First-principles data

ZrZn$_2$ (Fd$\bar{3}$m), in the unit cell of TaZn$_2$ | r2SCAN+SOC | lowest optical-branch frequency at the BZ center (negative for an imaginary mode): 133.5 cm^-1
In$_2$NAs (P$\bar{4}$m2) | GGA-PBE | lowest optical-branch frequency at the BZ center (negative for an imaginary mode): 67.93 cm^-1
MnPtNi$_2$ (Pmmm) | MACE-MPA-0 (machine-learned potential) | V/N: 13 Å3/atom
Ga$_3$PAs$_2$ (Cc) | GGA-PBEsol | CBM effective mass: 0.05 m0
Fe$_2$Co$_4$InSb (R$\bar{3}$m) | GGA-PBE | V/N: 13 Å3/atom
Rb$_2$SnO$_2$ (P2$_1$2$_1$2$_1$), biaxially strained by -0.5% in the (001) plane | PET-OMat-S+D3(BJ) (machine-learned potential) | energy difference ΔE with respect to the unstrained lattice: 0.218 meV per atom | avg. in-plane stress (+ = tension): -0.298 GPa
CsCl-type NiGa | GGA-PBE | V/N: 12 Å3/atom [measured: volume = 12.02 Å³/atom (diffraction)]
calcium iodide, two-dimensional structure | MACE-MPA-0 (machine-learned potential) (remark: without LO-TO splitting) | highest Γ-point phonon frequency: 210 cm^-1
Cr$_3$Ge$_2$ (P$\bar{6}$m2) | GGA-PBEsol | mass per unit volume: 7.422 g/cm³ | average distance from each atom to its closest neighbor: 2.329 Å | unit cell dimension a: 4.039 Å | unit-cell edge length c: 4.771 Å | mean bond length between the Cr site and its 11 nearest neighbours: 2.558 Å
Ag$_3$Cu$_3$Sn$_2$ (Pmm2), biaxially strained by -1% in the (001) plane | GGA-PBEsol | near-Fermi-level density of states (DOS, window half-width ≈ 0.2 eV): 0.279 states/eV per atom | energy difference ΔE with respect to the unstrained lattice: 1.302 meV per atom | avg. in-plane stress (+ = tension): -0.897 GPa
titanium dioxide (P3$_2$21), under uniaxial strain of -0.8% in the [1$\bar{1}$00] direction | r²SCAN | strain averaged over the two transverse directions: 0.299 %
C15 MgZn2 (Fd-3m), started as Fd-3m | revTPSS (remark: doubtful: it includes the strain energy of another functional's geometry) | E$_f$: -0.1 eV/atom [measured: MgZn2 (MgZn2 type (C14), P63/mmc): formation enthalpy = -32.7 kJ/mol (298 K)]